DFT (PBE) run on NbV3O8 in C2/m (remark: doubtful: the average over energy may be far from the value at the Fermi level itself, and can even change the other way) finished: density of states N(E) averaged over approximately EF ± 0.4 eV = 0.508 states/eV per atom, spin polarisation near the Fermi level = 89.63 %
DFT (PBEsol) run on BaSrZr2O6 in Amm2, +2% isotropic strain within the (001) plane finished: cell volume per atom = 14.8 Å³/atom
DFT (PBEsol) run on Y2Si2O7 in Fd-3m, pressure: 6 GPa finished: me* = 1.19 mₑ
r2SCAN+D3(BJ) run on SiS2-type BeCl2, +1% isotropic strain within the (100) plane finished: relative change in the (100) interplanar spacing = -0.687 %
DFT (PBE) run on Pd2Si in Fm-3m, +1.5% isotropic strain within the (001) plane finished: density of states N(E) averaged over approximately EF ± 0.2 eV = 0.478 states/eV per atom, average Fermi velocity = 6.656 10⁵ m/s, elastic strain energy = -1.147 meV/atom, mean in-plane stress σ∥ (positive = tensile) = 1.351 GPa
DFT (LDA) run on Bi3O4, 2D slab finished: work function φ = 4.94 eV
GW (G0W0@PBE) run on NaBiS2 in R-3m finished: calculated minimum vertical band gap = 2.288 eV; vs lab value: NaBiS2 (alloy, Fm-3m): band gap = 1.4 eV (nanostructure, optical absorption)
DFT (PBE) run on FeSb2 in Pnnm finished: ΔEf = -0.03 eV/atom; vs lab value: formation enthalpy = -15.1 kJ/mol (298 K)
DFT (PBEsol) run on Hf3Si3N8 in R3 finished: calculated minimum vertical band gap = 2.741 eV
DFT (PBEsol) run on Ge2Bi2Te5 in Cm, -2% isotropic strain within the (100) plane finished: elastic strain energy = 8.162 meV/atom, mean in-plane stress σ∥ (positive = tensile) = -2.087 GPa
DFT (PBEsol) run on Tl2SrPbI6 in C2/m, -1.5% isotropic strain within the (001) plane finished: calculated E_gap = 2.26 eV
DFT (PBEsol) run on Mo2RhPt in Pmm2 finished: cell volume per atom = 14.7 Å³/atom
WC run on Ta2S5 in I4/mmm finished: ΔEf = -0.54 eV/atom
PET-OMat-S (machine-learned potential) run on LiAuB2C2 in P-3m1 (remark: without LO-TO splitting) finished: highest-frequency Γ mode without LO–TO splitting = 752 1/cm
DFT (LDA) run on TiVS4 in P-3m1, -2.4% isotropic strain within the (0001) plane finished: density of states N(E) averaged over approximately EF ± 0.2 eV = 0.556 states/eV per atom, largest atomic spin magnetic moment = 0.000 μ_B, spin polarisation near the Fermi level = 2.46 %
DFT (LDA) run on Cu2GaInO4 in P-3m1 (remark: doubtful: it includes the strain energy of another functional's geometry) finished: ΔEf = -1.36 eV/atom
DFT (PBE) run on Mg3MnFe2 in Fd-3m finished: lattice constant a = 11.60 Å
DFT (LDA) run on Sb2Se3 in C2/m finished: ΔEf = -0.19 eV/atom; vs lab value: Sb2Se3 (Pnma): formation enthalpy = -127.7 kJ/mol (298 K)
r2SCAN+rVV10 run on LaTiO2S in P4/mmm (remark: doubtful: it includes the strain energy of another functional's geometry) finished: ΔEf = -2.88 eV/atom
MACE-MPA-0 (machine-learned potential) run on YSc2GaN4 in P4/mmm finished: cell volume per atom = 12.2 Å³/atom
DFT (r2SCAN) run on ordered Zr0.75Hf0.25O2 in P4/mmm finished: me* = 0.91 mₑ
rev-vdW-DF2 run on SnPb4SSe4 in I4mm, uniaxial strain ∥ [100]: +0.5% finished: cell volume per atom = 28.4 Å³/atom
MACE-MPA-0 (machine-learned potential) run on CdHg2Te3 in C2, uniaxial strain ∥ [100]: +3% finished: cell volume per atom = 33.8 Å³/atom
DFT (PBEsol) run on HfWVC2 in R3m finished: ρ × λ parallel to the c axis = 15.43 10⁻¹⁶ Ω m²